| compound | symmetry | system | lab value | functional | remark | result |
|---|---|---|---|---|---|---|
| Nb3VO10 | P1 | - | - | SevenNet-0+D3(BJ) (machine-learned potential) | - | energy of mixing from Nb2O5 and V2O5 in the C2/c structure 10.77 meV/atom |
| Ag4SiO4 | P42/n | In substituting for Si, 1 in 4 | - | DFT (PBEsol) | - | theoretical widest gap near the Fermi level 0.642 eV; theoretical gap between filled and empty levels 0.000 eV |
| ordered Ba2Sn0.5Ge0.5Bi2 | Cm, no. 8 | - | - | r2SCAN meta-GGA | - | mean distance from Ge to its 3 nearest neighbours 2.859 Å; mean distance from Sn to its 3 nearest neighbours 2.975 Å |
| CaRhSb2 | P4/nmm | (100) surface, 8.6 Å film | - | DFT (PBEsol) | doubtful | density of states within about 0.2 eV of the Fermi level 0.294 states/eV per atom |
| Y2Ga2S | C2/m | - | - | r2SCAN meta-GGA | - | volume 21.1 Å³/atom |
| Ni4 Pd3 Pt1 | C2/m, no. 12 | - | - | r2SCAN meta-GGA | doubtful: the average over energy may be far from the value at the Fermi level itself, and can even change the other way | spin polarisation near the Fermi level -69.14 % |
| (100) Pd1 Rh2 surface | I4/mmm, no. 139 | 4.0 Å slab | - | r2SCAN+SOC | - | surface energy 2.25 J/m2 |
| Cl3 H1 Mn1 | P-1, no. 2 | neutral missing Cl atom (site 2 of 3), supercell size: 30 atoms | - | HSE06 hybrid DFT | not the ground state | theoretical gap between filled and empty levels 1.977 eV; net spin moment of the cell 29 μB; largest spin moment on one atom 4.582 μB |
| niobium(IV) sulfide | R3m, no. 160 | 2D form, 4 monolayers | bulk NbS2 (P63/mmc): band gap = 0 eV (a metal, no gap) | HSE06+D3(BJ) | - | theoretical band gap 0.00 eV |
| ordered Si0.5Ge0.25Sn0.25 | R3m, no. 160 | neutral missing Si atom (next to 4 Ge), 32-atom supercell, elemental reference states | - | HSE06 hybrid DFT | doubtful: it includes the strain energy of another functional's geometry | formation energy 2.64 eV |
| ordered Mg0.25Cd0.5Zn0.25Te | Cm, no. 8 | - | - | DFT (PBEsol) | - | hole mass (harmonic mean over directions) 0.267 m_e; shear modulus (Hill average) 14.31 GPa; Young's modulus (Hill average) 38.52 GPa; highest zone-centre vibration of the computed cell 266.1 cm⁻¹; energy of mixing from Cd3ZnTe4 and Mg3ZnTe4 in the Cm structure 0.737 meV/atom; Poisson's ratio (Hill average) 0.345 |
| As2 Cl2 Hg3 | P-1, no. 2 | P atom occupying an As lattice site, 1 out of 10 | - | TPSSh | - | theoretical widest gap near the Fermi level 1.534 eV; theoretical gap between filled and empty levels 1.534 eV |
| Al1 As3 Ga7 N5 | Cm, no. 8 | neutral antisite Ga on the As sublattice (site 1 of 3), 32-atom supercell, elemental reference states | - | r2SCAN meta-GGA | - | formation energy 1.29 eV |
| Cu4 Na1 O12 Te2 Tl3 | C2/m, no. 12 | Zn atom occupying a Tl lattice site (site 2 of 2), 1 out of 6 | - | HSE06 hybrid DFT | not the ground state | theoretical widest gap near the Fermi level 2.558 eV; theoretical gap between filled and empty levels 0.055 eV; net spin moment of the cell 7 μB; largest spin moment on one atom 0.732 μB |
| Cd2 O3 Zn1 | Imm2, no. 44 | - | - | DFT (PBEsol) | - | shear modulus (Hill average) 21.73 GPa; Young's modulus (Hill average) 61.37 GPa; Poisson's ratio (Hill average) 0.412 |
| Ba1 Mg1 S2 | - | film with its surfaces parallel to the (001) planes, about 9 Å thick, orientation given in the ordered crystal's axes, with strontium in place of the outermost barium | - | HSE06+BSE | - | binding energy of the lowest direct exciton 0.819 eV; energy of the lowest bright exciton 2.671 eV |